Simulation summary

We ran r2SCAN on ordered CdS<sub>0.75</sub>Se<sub>0.25</sub> (#38) (remark: without LO-TO splitting) and found that its highest optical phonon frequency at Γ is 288 cm⁻¹. We ran MS2 on TiCu2 (P6/mmm) and found that its theoretical bandgap energy is 0.00 eV. When ordered Ga<sub>0.5</sub>Al<sub>0.5</sub>BN<sub>2</sub> (#160) (+1% biaxial strain in the (0001) plane) is calculated with BLYP, the theoretical E<sub>g</sub>^dir is 3.418 eV. We ran r2SCAN+rVV10 on InAg<sub>2</sub>PdCo (#156) (+2.4% biaxial strain in the (0001) plane, other dimensions held) and found that its magnetic moment per atom is 0.43 μ_B/atom. When Sn<sub>3</sub>Ga<sub>3</sub>Au<sub>2</sub>CuZr<sub>3</sub> (#2) is calculated with LDA (VWN) (remark: doubtful: it includes the strain energy of another functional's geometry), the mixing enthalpy with respect to Pmmm ZrAuGaSn and Pmmm ZrCuGaSn is 4.618 meV per atom. We ran HSE06 on RhPdTi<sub>2</sub>La (#107) (remark: without LO-TO splitting) and found that its highest optical phonon frequency at Γ is 267 cm⁻¹. Experimentally, NiSe (P63/mmc) has a volume of 15.51 Å³/atom (diffraction). We ran r2SCAN+rVV10 on NiSe (nickel selenide) (#131) and found that its atomic volume is 18.2 Å^3/atom. We ran r2SCAN on Ca<sub>2</sub>OTe (#129) (remark: without LO-TO splitting) and found that its highest optical phonon frequency at Γ is 421 cm⁻¹. When rock-salt potassium fluoride (-0.8% biaxial strain in the (111) plane) is calculated with PBEsol, the E<sub>strained</sub> − E<sub>unstrained</sub> is 0.611 meV per atom and the avg. in-plane stress (+ = tension) is -0.433 GPa. We ran MACE-MPA-0 (machine-learned potential) on ordered Cs<sub>0.5</sub>Rb<sub>0.5</sub>LiSnS<sub>2</sub> (#8) and found that its atomic volume is 29.9 Å^3/atom. When RbK2ReO4 (I-4) is calculated with LC-ωPBE (remark: without LO-TO splitting), the highest optical phonon frequency at Γ is 911 cm⁻¹. We ran PBEsol on CaHe<sub>2</sub>SnF<sub>6</sub> (#225) (remark: without LO-TO splitting) and found that its highest optical phonon frequency at Γ is 605 cm⁻¹. When ordered GaP<sub>0.5</sub>As<sub>0.25</sub>Sb<sub>0.25</sub> (#82) is calculated with PBEsol, the atomic volume is 22.6 Å^3/atom. When Cu<sub>2</sub>Sn<sub>2</sub>Ca<sub>3</sub>As<sub>4</sub> (#164) is calculated with PET-OMAD-S (machine-learned potential), the heat of formation is -0.68 eV atom⁻¹. When ordered Si<sub>2.5</sub>Ge<sub>1.5</sub>C (#160) (at 6 GPa) is calculated with HSE12s, the density of states within about 0.2 eV of the Fermi energy is 0.102 states/eV per atom. When VNa<sub>2</sub>KO<sub>4</sub> (#121) (at 2.5 GPa) is calculated with r2SCAN+D3(BJ), the atomic volume is 13.9 Å^3/atom.